First-principles data

Within GAM, Ba2Ca2SiGeTe8 (Pm) is found to have a ΔHf of -0.76 eV/atom.
Within DFT-PBEsol, LuVSe4 (I41/a) is found to have a ΔHf of -0.85 eV/atom.
ordered In0.4Ga0.4Al0.2P (#44) was studied in DFT-PBEsol, where its cell volume per atom equals 22.2 Å3/atom.
Within M11, ordered Ga0.25Al0.75As0.5P0.25Sb0.25 (#6) (under biaxial strain of -0.5% in the (001) plane) is found to have a calculated band gap of 4.99 eV.
AgAuZn2Zr2 (#187) was studied in DFT-HSE06, where its B0 equals 114 GPa.
Within HSE12, AuIn2Pd (#164) (under biaxial strain of +3% in the (0001) plane) is found to have a cell volume per atom of 22.4 Å3/atom.
yttrium sesquiselenide (#15) was studied in PBEsol0, where its calculated min. direct gap equals 2.861 eV.
Within DFT-PBEsol, gallium(III) antimonide (under biaxial strain of -1.2% in the (111) plane) is found to have a cell volume per atom of 27.9 Å3/atom.
Within DFT-PBEsol, CsF6NaSe (#149) (under biaxial strain of -1% in the (0001) plane) is found to have a min. optical phonon freq. at Γ (imag. as negative) of 47.93 1/cm, a mean clamped-ion dielectric constant of 2.155, a directionally averaged long-wavelength refractive index of 1.468 and a birefringence Δn (ne − no) of -0.001.
Within DFT-PBEsol, TiCu2Ga (P4/mmm) is found to have an elastic-constant Debye temperature TD of 360.4 K.
Within DFT-PBEsol, GaPTa (#129) (fixed TaSiP cell) is found to have a density of states within about 0.2 eV of the Fermi energy of 0.354 states/eV per atom.
Within PET-OMat-S (machine-learned potential), Mg2SiGeAs4 (I-4) is found to have a cell volume per atom of 24.9 Å3/atom.
C40 chromium disilicide was studied in PET-OMAD-S (machine-learned potential), where its B0 equals 202 GPa. As measured, CrSi2 (P6222) has a bulk modulus of 172 GPa (single crystal).
Ga2LiRu (#225) was studied in DFT-PBEsol, where its ΔHf equals -0.35 eV/atom.
Within DFT-HSE06, H4PdSr2 (#139) (remark: without LO-TO splitting) is found to have a highest phonon wavenumber at q = 0 (without LO–TO splitting) of 1784 1/cm.
Al4CoGe2La (#166) was studied in DFT-PBEsol, where its B0 equals 90 GPa.